DFT results

formula, space group, case, method, remark, result, experiment
In2GaN2As, P3m1, -, DFT (r2SCAN), -, DOS within ~0.2 eV of EF 0.172 states/eV per atom, -
ordered Zn0.6Hg0.4Te, R3m, -, r2SCAN+SOC, doubtful: the gap is so narrow that the bands may be inverted, directionally averaged hole effective mass (harmonic mean) 0.069 m_0, -
Ga2SbBi, P-4m2, on the lattice of In2SbBi, DFT (LDA), -, DOS within ~0.2 eV of EF 0.111 states/eV per atom, -
α-WSnO4, -, "+1.5% biaxial strain in the (001) plane, other dimensions held", hybrid DFT (HSE06), -, lowest optical phonon frequency at Γ (imaginary shown as negative) -43.30 cm⁻¹, -
Sc3Ga2Al2N7, R-3m, on the lattice of Sc3In2Al2N7, hybrid DFT (HSE06), -, calculated minimum direct band gap 2.171 eV, -
CsRb3Br3I, Amm2, -, hybrid DFT (HSE06), doubtful: it includes the strain energy of another functional's geometry, ΔH_mix relative to Rb4Br3I (Cmmm) and Cs4Br3I (Cmmm) 5.501 meV atom⁻¹, -
Ca2MgPAs, Cmc21, -, r2SCAN+D3(BJ), -, calculated electronic band gap 1.70 eV, -
Y3Zn2Ga, P-3m1, -, DFT (PBEsol), -, C33 141.1 GPa; C44 34.05 GPa; intraband plasma frequency ωp (isotropic average) 3.500 eV; ab-plane unscreened plasma frequency 3.593 eV; Drude plasma energy ħω_p along the c axis 3.307 eV; direction-averaged ρλ 15.00 10⁻¹⁶ Ω m², -
Mo2RuCu, P4mm, -, PET-OMAD-S (machine-learned potential), -, K0 253 GPa, -
Ba2SrSc4O9, R-3m, -, SCAN, doubtful: it includes the strain energy of another functional's geometry, ΔHf -3.58 eV/atom, -
KH2N, Cm, -, PET-OMat-S (machine-learned potential), -, atomic volume 14.4 Å³ per atom, KH2N (P21/m): volume 13.86 Å³/atom (diffraction)
Al2GaN3, R3, -, DFT (PBEsol), -, ΔHf -1.17 eV/atom, -
YRu2Cu2C, P4/mmm, -, hybrid DFT (HSE06), -, K0 182 GPa, -
ordered Ta0.5Nb0.5Mo2, P-3m1, -, HISS, -, K0 270 GPa, -
ω-niobium, P6/mmm, +3% uniaxial strain along [1-100], HSEsol, -, calculated electronic band gap 0.00 eV, "unstrained Nb (Im-3m): band gap 0 eV (a metal, no gap)"
BaZnTiSe4, P4/nbm, -, DFT (r2SCAN), -, atomic volume 29.8 Å³ per atom, -
Co2Pt2IrAl, P4mm, on the lattice of Co2Pt2NiAl, DFT (r2SCAN), -, lowest optical phonon frequency at Γ (imaginary shown as negative) 81.42 cm⁻¹, -
In2AlGaP2Sb2, Cm, -0.8% biaxial strain in the (010) plane, hybrid DFT (HSE06), -, longest Sb–neighbour distance in the first coordination sphere 2.815 Å; out-of-plane strain ε⊥ for the (010) orientation 0.498 %, -
ZrSnS3Se, C2/m, -, PET-OMAD-S (machine-learned potential), -, atomic volume 23.5 Å³ per atom, -
SrSn5Te6, C2/m, -, DFT (PBEsol), -, ρ_calc 6.228 g cm⁻³; ⟨dNN⟩ 3.145 Å; length of lattice vector a 7.793 Å; lattice parameter b 13.49 Å; c-axis lattice parameter 7.784 Å; conventional unit cell angle β 109.5 °, -
Cd3Sn3BiAs2Sb3, Cm, -, DFT (PBEsol), -, aggregate compressional wave velocity VP 3.186 km s⁻¹; transverse sound velocity vt of the polycrystalline aggregate 1.535 km s⁻¹; ΘD (elastic) 161.2 K, -
In3Al4P4As3, R3m, -, B3LYP, -, calculated electronic band gap 2.03 eV, -
Hg4S2SeTe, C2/m, -, PET-OMat-S (machine-learned potential), -, lowest optical phonon frequency at Γ (imaginary shown as negative) -105.4 cm⁻¹, -
Ca2Ti2SnSiO10, C2, "+2.25% biaxial strain in the (010) plane, other dimensions held", r2SCAN+D3(BJ), -, calculated minimum direct band gap 3.168 eV, -
Cu7Ga, Fm-3m, -, DFT (r2SCAN), -, calculated electronic band gap 0.00 eV, -
TiVGe, I4/mmm, -0.5% uniaxial strain along [100], hybrid DFT (HSE06), -, DOS within ~0.2 eV of EF 0.414 states/eV per atom; strain energy Es -0.035 meV atom⁻¹; axial stress under uniaxial loading (tensile positive) 0.094 GPa, -
CaCd3F4Cl4, Pm, -, rVV10, -, electron band mass 0.41 m_0, -
Rh2CuInB, P4/mmm, -, MACE-MPA-0 (machine-learned potential), -, Voigt–Reuss–Hill shear modulus 57.70 GPa; isotropic Young's modulus in the Voigt–Reuss–Hill (VRH) scheme 156.0 GPa; C11 322.6 GPa; C12 139.7 GPa; C13 97.70 GPa; C33 276.5 GPa, -
TaTi2W3, P4/mmm, -, hybrid DFT (HSE06), -, lowest optical phonon frequency at Γ (imaginary shown as negative) 58.78 cm⁻¹, -
Ti3Nb3Al2C4, P-3m1, -, hybrid DFT (HSE06), -, DOS within ~0.4 eV of EF 0.243 states/eV per atom, -
Ag2ZnBr4, I-4, -, DFT (PBEsol), -, electron band mass 0.25 m_0, -
ZrNbB4, Pmma, 2 + 2 superlattice, DFT (LDA), -, DOS within ~0.4 eV of EF 0.255 states/eV per atom, -